Calculated properties

| compound | space group | case | method | result | experiment |
|---|---|---|---|---|---|
| trigonal tellurium | P3_121 | - | optB88-vdW | shear modulus (Hill average) 25.01 GPa; Young's modulus (Hill average) 63.35 GPa; elastic constant C11 66.35 GPa; elastic constant C12 16.82 GPa; elastic constant C13 46.28 GPa; elastic constant C33 93.45 GPa | shear modulus 16.7 GPa (polycrystal, 298 K), Young's modulus 41.16 GPa (hexagonal), C11 34.4 GPa (trigonal, single crystal, 298 K), C12 9.1 GPa (single crystal), C13 24.5 GPa (single crystal), C33 70.8 GPa (single crystal) |
| CaAgAs | P6_3/mmc | - | PBE+D3(BJ) | shear modulus (Hill average) 33.31 GPa; Young's modulus (Hill average) 84.38 GPa; elastic constant C11 142.1 GPa; elastic constant C12 71.01 GPa; elastic constant C13 26.67 GPa; elastic constant C33 67.83 GPa | - |
| Hg2SSe | P3m1 | - | PET-OMat-S (machine-learned potential) | shear modulus (Hill average) 14.64 GPa; Young's modulus (Hill average) 39.60 GPa; elastic constant C11 64.23 GPa; elastic constant C12 37.28 GPa; elastic constant C13 30.56 GPa; elastic constant C33 77.10 GPa | - |
| Ti3W3Al2C4 | P-3m1 | - | PET-OMat-S (machine-learned potential) | shear modulus (Hill average) 127.6 GPa; Young's modulus (Hill average) 315.5 GPa; elastic constant C11 358.8 GPa; elastic constant C12 120.3 GPa; elastic constant C13 122.1 GPa; elastic constant C33 352.2 GPa | - |
| Ag4TeO5 | P-1 | - | SevenNet-0 (machine-learned potential) | shear modulus (Hill average) 9.30 GPa; Young's modulus (Hill average) 26.09 GPa; Poisson's ratio (Hill average) 0.402; longitudinal speed of sound in a polycrystal 2.825 km/s; transverse speed of sound in a polycrystal 1.143 km/s; elastic Debye temperature 156.6 K | - |
| CsGeClI2 | P4/mmm | - | PBEsol | shear modulus (Hill average) 13.92 GPa; Young's modulus (Hill average) 35.11 GPa; elastic constant C11 54.78 GPa; elastic constant C12 5.10 GPa; elastic constant C13 11.23 GPa | - |
| stishovite (SiO2) | P42/mnm | - | PBEsol | shear modulus (Hill average) 209.3 GPa; Young's modulus (Hill average) 506.6 GPa; elastic constant C11 418.1 GPa; elastic constant C12 195.9 GPa; elastic constant C13 185.6 GPa | shear modulus 220 GPa (ultrasonic sound velocities), Young's modulus 531 GPa (ultrasonic sound velocities), C11 453 GPa (stishovite (rutile structure), 298 K), C12 211 GPa (stishovite (rutile structure), 298 K), C13 204 GPa (stishovite, Brillouin scattering) |
| GeSi11 | P3m1 | lattice parameters set to SnSi11 values | SevenNet-l3i5 (machine-learned potential) | shear modulus (Hill average) 46.71 GPa; Young's modulus (Hill average) 115.7 GPa; elastic constant C11 141.4 GPa; elastic constant C12 44.35 GPa; elastic constant C13 36.86 GPa; elastic constant C33 145.2 GPa | - |
| Ge6SeTe5 | Cm | - | PBEsol | shear modulus (Hill average) 32.73 GPa; Young's modulus (Hill average) 79.14 GPa; Poisson's ratio (Hill average) 0.209; longitudinal speed of sound in a polycrystal 3.762 km/s; transverse speed of sound in a polycrystal 2.282 km/s | - |
| InGaNAs | R3m | - | PBE | shear modulus (Hill average) 34.70 GPa; Young's modulus (Hill average) 90.35 GPa; elastic constant C11 130.5 GPa; elastic constant C12 53.03 GPa; elastic constant C13 40.33 GPa; elastic constant C33 156.5 GPa | - |
| Zn2SSe | Cm | - | PBEsol | shear modulus (Hill average) 31.62 GPa; Young's modulus (Hill average) 82.69 GPa | - |
| W3Mo3Co7 | R3m | - | PET-OMat-S (machine-learned potential) | shear modulus (Hill average) 118.4 GPa; Young's modulus (Hill average) 304.2 GPa; elastic constant C11 418.8 GPa; elastic constant C12 162.0 GPa; elastic constant C13 129.2 GPa; elastic constant C33 444.4 GPa | - |
| SmLa | P4/mmm | - | SevenNet-0 (machine-learned potential) | shear modulus (Hill average) 4.10 GPa; Young's modulus (Hill average) 11.75 GPa; elastic constant C11 34.95 GPa; elastic constant C12 27.79 GPa; elastic constant C13 26.76 GPa; elastic constant C33 36.84 GPa | - |
| NbTaSi4 | Pmma | - | SevenNet-0 (machine-learned potential) | shear modulus (Hill average) 46.22 GPa; Young's modulus (Hill average) 126.8 GPa | - |
| indium monophosphide (InP) | P-6m2 | - | GFN1-xTB (tight binding) | shear modulus (Hill average) 36.25 GPa; Young's modulus (Hill average) 95.48 GPa; energy relative to the zinc blende structure 171.1 meV/atom | InP (F-43m): shear modulus 33 GPa, Young's modulus 86 GPa |
| AlCu2InO4 | P-3m1 | lattice parameters set to ScCu2InO4 values | MACE-MPA-0 (machine-learned potential) | shear modulus (Hill average) 30.99 GPa; Young's modulus (Hill average) 82.90 GPa; elastic constant C11 106.7 GPa; elastic constant C12 65.91 GPa; elastic constant C13 48.55 GPa; elastic constant C33 267.1 GPa | - |